Calculated properties

Formula, Symmetry, System, expt., Theory, Remark, Result
HfTiSe₄, P2/m, +2% biaxial strain in the (100) plane, -, r2SCAN+D3(BJ), doubtful, lowest Γ-point phonon frequency excluding acoustic modes (imaginary reported as negative) -41.46 cm⁻¹
Na₂TaBiO₆, R3, -0.8% biaxial strain in the (0001) plane, -, DFT (r2SCAN), -, "lowest Γ-point phonon frequency excluding acoustic modes (imaginary reported as negative) 88.68 cm⁻¹; ε∞ (isotropic average) 5.049; n_avg (long-wavelength limit, mean over directions) 2.247; birefringence n∥ − n⊥ relative to the optic axis 0.040"
MoNiCu, I4mm, -, -, hybrid DFT (HSE06), -, lowest Γ-point phonon frequency excluding acoustic modes (imaginary reported as negative) 158.7 cm⁻¹
Ta₈Al, I4/mmm, -1% biaxial strain in the (001) plane, -, DFT (r2SCAN), -, lowest Γ-point phonon frequency excluding acoustic modes (imaginary reported as negative) 71.86 cm⁻¹
As₂SSe₂, R3̄m, -, -, vdW-DF-cx, -, lowest Γ-point phonon frequency excluding acoustic modes (imaginary reported as negative) 64.38 cm⁻¹
PtZnC₄N₄, P4₂/mcm, -, -, DFT (PBEsol), -, lowest Γ-point phonon frequency excluding acoustic modes (imaginary reported as negative) 38.36 cm⁻¹
HfTiN₂S, I4mm, "+1% biaxial strain in the (001) plane, other dimensions held", -, DFT (r2SCAN), -, lowest Γ-point phonon frequency excluding acoustic modes (imaginary reported as negative) 72.35 cm⁻¹
Au₂InAlS₂Se₂, C2, -, -, DFT (r2SCAN), -, "lowest Γ-point phonon frequency excluding acoustic modes (imaginary reported as negative) 23.88 cm⁻¹; ε∞ (isotropic average) 6.842; n_avg (long-wavelength limit, mean over directions) 2.616"
K₂CdTe₂, Ibam, -, -, PET-MAD-S 1.6 (machine-learned potential), -, lowest Γ-point phonon frequency excluding acoustic modes (imaginary reported as negative) 47.98 cm⁻¹
Sc2YAl2N5, R3m, -, -, hybrid DFT (HSE06), -, lowest Γ-point phonon frequency excluding acoustic modes (imaginary reported as negative) 115.1 cm⁻¹
Sc₂MoZn₅, I4mm, -, -, DFT (PBEsol), -, lowest Γ-point phonon frequency excluding acoustic modes (imaginary reported as negative) 59.71 cm⁻¹
chalcopyrite CdSnSb₂, -, -, -, DFT (PBEsol), -, lowest Γ-point phonon frequency excluding acoustic modes (imaginary reported as negative) 31.28 cm⁻¹
HfTaTiSi6, P2, -, -, PET-OMAD-S (machine-learned potential), -, lowest Γ-point phonon frequency excluding acoustic modes (imaginary reported as negative) 99.45 cm⁻¹
LiBiTi2O6, Pmm2, -, -, SevenNet-l3i5 (machine-learned potential), -, lowest Γ-point phonon frequency excluding acoustic modes (imaginary reported as negative) 50.57 cm⁻¹
gamma′-TiCo₃, -, -2.4% biaxial strain in the (110) plane, -, MEAM (force field), -, lowest Γ-point phonon frequency excluding acoustic modes (imaginary reported as negative) 170.7 cm⁻¹
Ag2ZnSnTe4, I-4, -, -, DFT (LDA), -, lowest Γ-point phonon frequency excluding acoustic modes (imaginary reported as negative) 32.08 cm⁻¹
Ag₂Te₂Se, C2/m, +3.6% shear strain between [100] and [010], -, DFT (r2SCAN), -, lowest Γ-point phonon frequency excluding acoustic modes (imaginary reported as negative) 41.29 cm⁻¹
Cu₂HgO₃, R3̄m, -, -, DFT (r2SCAN), -, lowest Γ-point phonon frequency excluding acoustic modes (imaginary reported as negative) -107.8 cm⁻¹
Ba₂ZnO₂Cl₂, C2/m, -, -, DFT (r2SCAN), -, "lowest Γ-point phonon frequency excluding acoustic modes (imaginary reported as negative) 77.98 cm⁻¹; ε∞ (isotropic average) 3.274; n_avg (long-wavelength limit, mean over directions) 1.809"
Ti₃Fe₂Zn, P4/mmm, at 5 GPa, -, HSEsol, -, lowest Γ-point phonon frequency excluding acoustic modes (imaginary reported as negative) 122.3 cm⁻¹
LiCuInAlTe₄, I4̄, +1% uniaxial strain along [110], -, DFT (PBEsol), -, lowest Γ-point phonon frequency excluding acoustic modes (imaginary reported as negative) 47.50 cm⁻¹
BiSAt, P2₁/m, -, -, rVV10, -, lowest Γ-point phonon frequency excluding acoustic modes (imaginary reported as negative) 36.61 cm⁻¹
Ba₂LiO₃, Immm, -, -, DFT (PBEsol), -, lowest Γ-point phonon frequency excluding acoustic modes (imaginary reported as negative) 56.20 cm⁻¹
Ga₄CO₄, I4̄, -, -, DFT (PBEsol), -, "lowest Γ-point phonon frequency excluding acoustic modes (imaginary reported as negative) 150.8 cm⁻¹; ε∞ (isotropic average) 4.470; n_avg (long-wavelength limit, mean over directions) 2.114; birefringence n∥ − n⊥ relative to the optic axis 0.049"
Sr₃VPO₈, R3m, -, -, SevenNet-0 (machine-learned potential), -, lowest Γ-point phonon frequency excluding acoustic modes (imaginary reported as negative) -105.9 cm⁻¹
Zr5Ru3, P4/mmm, -2.25% uniaxial strain along [110], -, hybrid DFT (HSE06), -, lowest Γ-point phonon frequency excluding acoustic modes (imaginary reported as negative) 62.64 cm⁻¹
VWSe3Te, P3m1, -, -, rVV10, -, lowest Γ-point phonon frequency excluding acoustic modes (imaginary reported as negative) 20.51 cm⁻¹
MoSi2-type Au₂Al, -, -1% biaxial strain in the (001) plane, -, EAM (force field), -, lowest Γ-point phonon frequency excluding acoustic modes (imaginary reported as negative) 96.07 cm⁻¹
Mg₃N₂, P6₃/mmc, -, "Mg3N2 (Ia-3): refractive index 2.3 (film, at 886 nm, spectroscopic ellipsometry)", DFT (PBEsol), -, "lowest Γ-point phonon frequency excluding acoustic modes (imaginary reported as negative) 137.1 cm⁻¹; ε∞ (isotropic average) 5.638; n_avg (long-wavelength limit, mean over directions) 2.374"
MgTiCuZn, F4̄3m, -, -, PET-OMat-S (machine-learned potential), -, lowest Γ-point phonon frequency excluding acoustic modes (imaginary reported as negative) 122.4 cm⁻¹
ScAgGa, P-6m2, -, -, hybrid DFT (HSE06), -, lowest Γ-point phonon frequency excluding acoustic modes (imaginary reported as negative) 94.51 cm⁻¹
RbMg₄P₂Sb, P4/mmm, -, -, DFT (PBEsol), -, lowest Γ-point phonon frequency excluding acoustic modes (imaginary reported as negative) 25.90 cm⁻¹